According to DFT (LDA), CNNaO(11-20) [R3m, #160] (5.2 Å film) has an ionization energy of 6.2 eV.
According to LAK, chalcopyrite As₂BeSi(110) [I-42d, #122] (11.3 Å film) has an ionization energy of 5.5 eV.
At the PBE+D3(BJ) level, CdMgS₄Zn₂(11-20) [P3m1, #156] (5.9 Å film) shows an ionization energy of 6.1 eV.
According to vdW-DF-cx, Al₄InSb₅(100) [Imm2, #44] (6.7 Å film) has an ionization energy of 4.8 eV.
According to DFT-PBE, a freestanding sheet of Ga₆Se₅Te (remark: doubtful) has an ionization energy of 5.6 eV.
According to DFT (LDA), a sheet of As2Te3 [C2/m] (4 layers) has an ionization energy of 5.0 eV.
At the DFT-PBEsol level, CdHgSSe(11-20) [R3m, #160] (4.2 Å film) shows an ionization energy of 5.6 eV.
At the WC level, zircon-type O₄SiZr(110) (9.4 Å film) shows an ionization energy of 7.8 eV.
At the HSE06@PBE level, C₂GaNb(10-10) [P6₃mc, #186] (5.9 Å film) shows an ionization energy of 3.6 eV.
According to WC, ilmenite-type O₃SnZn(0001) [R-3, #148] (19.1 Å film) has an ionization energy of 6.8 eV.
At the DFT-PBEsol level, zinc substituting for gallium (site 1 of 4) in a sheet of Ga₄In₂S₅Se (1 in 12) shows an ionization energy of 5.8 eV.
At the rev-vdW-DF2 level, a freestanding sheet of orthorhombic GeSe (4 layers) shows an ionization energy of 4.7 eV. Experiment gives GeSe (orthorhombic (GeS-type, Pnma)) an ionisation energy of 5.47 eV (photoemission).
At the DFT-PBE level, H₄LiN₂Na(010) [Fdd2, #43] (8.4 Å film) shows an ionization energy of 3.9 eV.
According to DFT-HSE06, Pb₂SSe(100) [Pmn2₁, #31] (6.4 Å film) has an ionization energy of 4.7 eV.
At the DFT-PBEsol level, AlN₄Sc₃(010) [C2/m, #12] (6.2 Å film) shows an ionization energy of 3.5 eV.
According to LAK, a (110) film of InP (about 8 Å thick, with Sb for the outermost P) has an ionization energy of 4.4 eV.
At the PBEsol+D3(BJ) level, Mg₆S₃SeTe₂(10-10) [P31m, #157] (12.8 Å film) shows an ionization energy of 6.0 eV.
According to DFT-PBEsol, a (110)-cut slab of SeZn (about 8 Å thick, with Te for the outermost Se) has an ionization energy of 5.0 eV.
At the r2SCAN+D3(BJ) level, a sheet of WMoTe4 [Cm] (2 layers) (remark: doubtful) shows an ionization energy of 4.9 eV.
At the DFT-PBEsol level, double perovskite Ba₂O₆TaY(110) [Fm-3m, #225] (11.9 Å film) shows an ionization energy of 5.3 eV.
At the PW91 level, PtSiZr(001) [Pnma, #62] (15.2 Å film) shows an ionization energy of 3.6 eV.
According to DFT-PBE, GaO₃Y(001) [C2/m, #12] (12.0 Å film) has an ionization energy of 6.5 eV.
At the DFT-PBE level, the (10-10) surface of MgS [P63mc] (7.0 Å film) shows an ionization energy of 6.6 eV.
At the PBEsol+D3(BJ) level, wurtzite CdTe(10-10) [P6₃mc, #186] (8.1 Å film) shows an ionization energy of 5.4 eV. In the lab, CdTe (phase not stated) shows an ionisation energy of 5.78 eV (photothreshold).
According to DFT (LDA), the (11-20) surface of In2AlNP2 [P3m1] (3.8 Å film) has an ionization energy of 5.8 eV.
At the HSEsol level, a freestanding sheet of CdCl2-type Br₂Cd (2 layers) shows an ionization energy of 8.1 eV.
According to DFT (LDA), a sheet of SrCa3Cd4Br16 has an ionization energy of 7.6 eV.
At the DFT (LDA) level, a freestanding sheet of Janus PtSSe (1 layer) (remark: doubtful) shows an ionization energy of 6.5 eV.
According to DFT (LDA), a freestanding sheet of SSe₃Sn₂ [Pc, #7] (1 layer) (remark: doubtful) has an ionization energy of 6.3 eV.
At the HSE06@PBE level, the (010) surface of NaLiY2Se4 [C2/m] (4.1 Å film) shows an ionization energy of 6.1 eV.
According to DFT-HSE06, the (110) surface of CdHgTe2 [Pmc21] (4.0 Å film) has an ionization energy of 5.6 eV.
At the HSE06@PBE level, the (11-20) surface of InGaN2 [R3m] (6.8 Å film) shows an ionization energy of 6.2 eV.